First-principles data

Experimentally, unstrained SnTe (rock salt, Fm-3m) has a band gap of 0.18 eV. At the rVV10 level, cubic SnTe (uniaxially strained by -1.6% along [001]) shows a theoretical energy gap of 0.00 eV.
According to GGA-PBEsol, tetragonal C4 Cr1 V3 (space group P4/mmm) has a DOS within ~0.2 eV of EF of 0.617 states/eV per atom, a modulus of rigidity (Hill average) of 214.5 GPa, an E_VRH of 530.1 GPa, a c11 of 611.1 GPa, a c12 of 236.7 GPa and a c13 of 154.3 GPa.
According to OFR2, Cs2CuTe2 (space group C2/m) has a DOS within ~0.2 eV of EF of 0.432 states/eV per atom.
In experiments on ScGa2 (Imma), the volume is 18.06 Å³/atom (diffraction). At the r2SCAN meta-GGA level, ScGa2 (space group P6/mmm) shows a volume of 17.5 Å³ per atom.
According to r2SCAN meta-GGA, tetragonal Cd1 Cr1 Pt2 (space group P4/mmm) has an enthalpy of formation of -0.40 eV per atom.
According to SCAN+rVV10, orthorhombic Ga1 Pt2 Sc3 (space group Immm) (remark: doubtful: it includes the strain energy of another functional's geometry) has an enthalpy of formation of -1.26 eV per atom.
According to r2SCAN meta-GGA, tetragonal Bi1 Ga1 Sn1 (space group I4mm) (+1% biaxial strain parallel to (100)) has a c-axis lattice parameter of 12.31 Å, a density of 8.449 g/cm³, a mean nearest-neighbor separation of 3.064 Å, a minimum first-shell coordination distance d_min of Bi of 3.152 Å, a largest Bi–ligand distance in the first coordination shell of 3.616 Å and an εzz (z normal to the (100) plane) of -1.004 %.
According to PBEsol+SOC, rhombohedral Cu1 Ge1 O3 (space group R3c) has a magnetization M of 0.20 Bohr magnetons per atom.
At the HSE06 hybrid DFT level, tetragonal Ba1 Bi1 Cd1 Na1 (space group P4/nmm) shows a theoretical energy gap of 0.00 eV.
At the GGA-PBEsol level, tetragonal Al1 As1 P2 Sb2 (space group I4/mmm) shows an enthalpy of formation of -0.02 eV per atom.
At the rev-vdW-DF2 level, monoclinic Bi1 Sb1 W1 (space group C2/m) (remark: doubtful: it relaxed to a cell whose proportions differ from the given one's by over 8%) shows an enthalpy of formation of 0.21 eV per atom.
At the rVV10 level, trigonal Nb1 Se4 Te2 W2 (space group P3m1) shows a DOS within ~0.2 eV of EF of 0.529 states/eV per atom.
At the PET-OMat-S (machine-learned potential) level, tetragonal C1 Hf1 N3 Ti3 (space group P4/mmm) shows a modulus of rigidity (Hill average) of 162.5 GPa, an E_VRH of 401.3 GPa, a c11 of 531.0 GPa, a c12 of 127.5 GPa, a c13 of 119.3 GPa and a c33 of 477.2 GPa.
According to r2SCAN meta-GGA, orthorhombic Al6 Sc1 Y2 Zn6 (space group Fmmm) (uniaxially strained by +2.4% along [001]) has an a of 5.691 Å, a lattice parameter b of 10.85 Å, a c-axis lattice parameter of 17.47 Å, a density of 4.782 g/cm³, a mean nearest-neighbor separation of 2.576 Å and a minimum first-shell coordination distance d_min of Y of 3.080 Å.
According to SevenNet-0 (machine-learned potential), InGa3N2As2 (space group R3m) (at 12 GPa) has a volume of 14.9 Å³ per atom.
At the GGA-PBEsol level, Ni3ZnO7 (space group R-3) shows an enthalpy of formation of -0.91 eV per atom.
At the BEEF-vdW level, rhombohedral Cl6 Pt1 Ra1 (space group R-3m) shows a volume of 29.1 Å³ per atom.
At the vdW-DF-cx level, rhombohedral As1 Sb1 Se1 Te2 (space group R3m) (remark: doubtful: it includes the strain energy of another functional's geometry) shows an enthalpy of formation of -0.10 eV per atom.
According to GGA-PBEsol, Ta2RuCo (space group P4/mmm) (at 4 GPa) has an a of 3.052 Å, a c-axis lattice parameter of 6.229 Å, a density of 14.94 g/cm³, a mean nearest-neighbor separation of 2.639 Å, a minimum first-shell coordination distance d_min of Ru of 2.709 Å and a largest Ru–ligand distance in the first coordination shell of 3.115 Å.
At the r2SCAN meta-GGA level, monoclinic Rh1 Sr2 Zn1 (space group P21/m) shows a DOS within ~0.2 eV of EF of 0.417 states/eV per atom.
At the HSE06 hybrid DFT level, Na3PSe4 (space group Pmn21) shows a theoretical Eg^dir of 2.954 eV.
At the HSE06 hybrid DFT level, monoclinic Ag1 Ca2 S4 Sc1 (space group P2/m) shows an a of 6.676 Å, a lattice parameter b of 3.920 Å, a c-axis lattice parameter of 6.845 Å, a density of 3.549 g/cm³, a mean nearest-neighbor separation of 2.690 Å and an interaxial angle β in the conventional cell of 109.4 °.
According to GGA-PBEsol, MgHgZn2O4 (space group I-42m) has a volume of 13.0 Å³ per atom.
At the HISS level, orthorhombic C1 F3 I1 (space group Cmce) shows a theoretical Eg^dir of 5.325 eV and a hole effective mass (harmonic mean over directions) of 1.859 m0.